First-principles data

ZrNiBe2 (R-3m); r2SCAN; shear modulus of elasticity 72 GPa; elastic modulus (E) 184 GPa
Zr₂AsPSe₂ (P4̄m2); r2SCAN; shear modulus of elasticity 46 GPa; elastic modulus (E) 120 GPa
basic mercury(II) sulfate (Hg₃O₂(SO₄)) (Cm); r²SCAN+rVV10; shear modulus of elasticity 13 GPa; elastic modulus (E) 36 GPa
intermetallic PtZnGa (I4/mmm); r2SCAN; shear modulus of elasticity 34 GPa; elastic modulus (E) 94 GPa
beta′-AuZn; r2SCAN; shear modulus of elasticity 21 GPa; elastic modulus (E) 61 GPa
intermetallic ScNi (Pnma); r2SCAN; shear modulus of elasticity 29 GPa; elastic modulus (E) 80 GPa
L-antimony(III) oxyfluoride; r²SCAN+rVV10; shear modulus of elasticity 22 GPa; elastic modulus (E) 54 GPa
Na₄SnSe₄ (sodium tin selenide) (P4̄2₁c); r2SCAN; shear modulus of elasticity 9.9 GPa; elastic modulus (E) 26 GPa
ArThSn₂O₄ (P4/mmm); r²SCAN+rVV10; shear modulus of elasticity 19.4 GPa; elastic modulus (E) 47.4 GPa
MgSn₂F₆ (magnesium tin fluoride) (P1̄); r2SCAN; shear modulus of elasticity 9.4 GPa; elastic modulus (E) 22.9 GPa
CrNiSi (Imma); r2SCAN; shear modulus of elasticity 124 GPa; elastic modulus (E) 299 GPa
La2Au2ZnGe (Pmmn), no spin; r2SCAN; shear modulus of elasticity 31.1 GPa; elastic modulus (E) 82.6 GPa
GdRhBiH₂ (gadolinium rhodium bismuth hydride) (P6₃/mmc); r2SCAN; shear modulus of elasticity 35 GPa; elastic modulus (E) 93 GPa
Th₂SbTe (Fm3̄m); r2SCAN; shear modulus of elasticity 50.6 GPa; elastic modulus (E) 127 GPa
intermetallic ScRh₃Tl₂ (P3̄m1); r2SCAN; shear modulus of elasticity 35.7 GPa; elastic modulus (E) 100 GPa
EuAgSb (europium silver antimonide) (P6₃/mmc); r2SCAN; shear modulus of elasticity 30.6 GPa; elastic modulus (E) 76 GPa; vs measured: shear modulus 30.4 GPa (hexagonal, Ag site fully occupied, ceramic, ultrasonic sound velocities), Young's modulus 75.5 GPa (hexagonal, Ag site fully occupied, ceramic, ultrasonic sound velocities)
intermetallic Eu₂IrPtSn₄ (Amm2); r2SCAN; shear modulus of elasticity 33 GPa; elastic modulus (E) 86 GPa
Mo₂Ni₃Ga₂B₂ (molybdenum nickel gallium boride) (Cmmm); PBE; shear modulus of elasticity 89 GPa; elastic modulus (E) 232 GPa
BaPb₃Br₄F₄ (P4mm); r²SCAN+rVV10; shear modulus of elasticity 20 GPa; elastic modulus (E) 53 GPa
alpha-LiFeO2-type lithium indium oxide; PBE; shear modulus of elasticity 50 GPa; elastic modulus (E) 126 GPa
EuReB₄ (europium rhenium boride) (Cmmm); r2SCAN; shear modulus of elasticity 191 GPa; elastic modulus (E) 438 GPa
ordered YMg₁.₅Zn₁.₅ (R3m); r2SCAN; shear modulus of elasticity 36 GPa; elastic modulus (E) 90 GPa; vs measured: YMg1.5Zn1.5 (W phase, Fm-3m): Young's modulus 56 GPa (phase within cast Mg-Zn-Y-Mn alloy, 5 mN load, nanoindentation)
CaFe2B6 (Immm); r2SCAN; shear modulus of elasticity 163.2 GPa; elastic modulus (E) 386 GPa
LuAgSn (P-62m); r2SCAN; shear modulus of elasticity 44 GPa; elastic modulus (E) 111 GPa
Tl2PbHgSe4 (I-42m); r²SCAN+rVV10; shear modulus of elasticity 14 GPa; elastic modulus (E) 38 GPa
LiVB₄ (lithium vanadium boride) (P6/mmm); r2SCAN; shear modulus of elasticity 108 GPa; elastic modulus (E) 260 GPa
divanadium phosphide (V₂P) (Pnma); r2SCAN; shear modulus of elasticity 114 GPa; elastic modulus (E) 291 GPa
Sc2Pt4InAl (P4/mmm); PBE; shear modulus of elasticity 26.2 GPa; elastic modulus (E) 74 GPa
Ge₂(CN₂)N₂ (Pc); r2SCAN; shear modulus of elasticity 36 GPa; elastic modulus (E) 89 GPa
GdAu (Immm); r2SCAN; shear modulus of elasticity 23 GPa; elastic modulus (E) 64 GPa
Cs₂CrVF₆ (cesium chromium vanadium fluoride) (I4/mmm); r²SCAN+U; shear modulus of elasticity 30 GPa; elastic modulus (E) 75 GPa
Li₅Nd₄LuSe₂S₈ (P1̄); r2SCAN; shear modulus of elasticity 24 GPa; elastic modulus (E) 62 GPa